Simulation summary

Within HSE06, a Sb_{Sn} center (site 2 of 2) in NbMoSn2S8 in No. 25 (1 in every 4 substituted) is found to have a density of states within about 0.4 eV of the Fermi level of 0.234 states/eV per atom. Within MACE-MPA-0 (machine-learned potential), La3Pt3InSn2 in No. 38 is found to have a shear modulus (Hill average) of 36.36 GPa, a Young's modulus (Hill average) of 95.41 GPa, a Poisson's ratio (Hill average) of 0.312, a longitudinal speed of sound in a polycrystal of 3.596 km/s, a transverse speed of sound in a polycrystal of 1.880 km/s and an elastic Debye temperature of 216.2 K. The (101) surface of Pb2SSe in I41/amd (10.7 Å film) was studied in HSE06, where its computed band gap equals 1.6 eV. In experiments on bulk PbS0.5Se0.5 (alloy, Fm-3m), the band gap is 0.33 eV (300 K). The (110) surface of CaCuAs in I41md (5.8 Å film) was studied in r²SCAN, where its electron affinity equals 3.3 eV. Sc2TaV5Ru8 in No. 139 was studied in r²SCAN, where its formation energy equals -0.4 eV/atom. The (1 1 0) face of Hf5Mn4Fe in No. 123 (8.8-Å-thick slab) was studied in r²SCAN, where its surface energy equals 1.7 J/m2. wurtzite zinc telluride in No. 186 was studied in mBJ, where its computed widest gap near the Fermi level equals 2.486 eV and its computed gap between filled and empty levels equals 2.486 eV. In experiments on ZnTe (P63mc), the band gap is 2.3 eV (nanostructure, micro-photoluminescence of single nanowires at room temperature). Within PET-OMat-S (machine-learned potential), the (11-20) surface of PtAuAg2 in R-3m (4.2 Å film) is found to have a surface energy of 1.2 J/m2.